tetragonal ReAlGe (I4mm, No. 107) was studied in r2SCAN meta-GGA, where its crystal density equals 11.12 g cm⁻³, its E_hull (compound itself excluded from the hull) equals -23 meV per atom and its cohesive energy per atom equals 5.27 eV/atom.
Within the study of doping limits (r²SCAN, against HSE06's band edges), monoclinic Cu2MgSiSe2S2 (C2, No. 5) is found to have an upper limit of the Fermi level under n-type doping, measured down from the CBM of 1.40 eV, a p-type dopability limit above the valence band edge of 0.09 eV and a larger of the n-type and p-type doping limits of 1.40 eV.
Within r2SCAN meta-GGA, ZrSi2-type HfGe2 is found to have a net magnetic moment μ of 0.0 μB per atom.
orthorhombic La2Ir5B4 (Fmmm, No. 69) was studied in r2SCAN meta-GGA, where its V/N equals 14 Å³/atom.
tetragonal Mg2SeS (P-4m2, No. 115) was studied in QSGW, where its computed energy gap equals 5.6 eV.
The (120) face of orthorhombic Sr2Cu3Ge5 (Ibam, No. 72) was studied in r2SCAN meta-GGA, where its electron work function equals 3.6 eV.
Within r2SCAN meta-GGA, the (110) face of C11b HfPd2 is found to have an electron work function of 4.2 eV.
Within r2SCAN meta-GGA, the (100) face of cubic Zr4BN3 (Pm-3m, No. 221) (remark: on the Zr2BN side of (100), next to B and Zr) is found to have a H2 dissociation barrier relative to the adsorbed molecule at the r2SCAN level of 0.53 eV, a r2SCAN E_act for surface dissociation of H2 (gas-phase initial state) of 0.335 eV, a dissociative chemisorption energy of H2 with fragments on neighbouring sites at the r²SCAN level of 0.13 eV and a r2SCAN saddle-point energy for H2 dissociation of 0.34 eV.
An interstitial Ni atom in monoclinic Sr5Ga6O14 (P21/c, No. 14) was studied in the study of a defect (r²SCAN, against HSE06's band edges), where its defect formation energy (DFE) with E_F at the center of the band gap, under defect-favoring growth conditions equals 1.76 eV and its interstitial E_f at E_F = E_g/2 (elemental chemical potential) equals 1.76 eV.
Within GGA-PBEsol, cubic Sc3SnB (Pm-3m, No. 221) is found to have a modulus of rigidity (G) of 73 GPa and an E of 172 GPa.
rhombohedral Zr2NiAl3 (R-3m, No. 166) was studied in r2SCAN meta-GGA, where its bulk modulus K equals 131 GPa.
Pr3P2Se (P-3m1) was studied in r2SCAN meta-GGA, where its V/N equals 27 Å³/atom.
wurtzite-stannite Cu2CdGeS4 (Pmn21) was studied in HSE06 hybrid DFT, where its computed energy gap equals 1.7 eV. Experiment gives Cu2CdGeS4 (Pmn21) a band gap of 2.05 eV (orthorhombic wurtzite-like, quoted from earlier experiment).
Within r2SCAN meta-GGA, hexagonal ErPt5 (P6/mmm, No. 191) is found to have a V/N of 18 Å³/atom.
monoclinic HgZn2Te3 (Cc, No. 9) was studied in G0W0 with spin-orbit coupling, where its computed energy gap equals 1.3 eV.
Within r2SCAN meta-GGA, triclinic Rh3Sn2Si (P1, No. 1) is found to have a modulus of rigidity (G) of 58 GPa and an E of 151 GPa.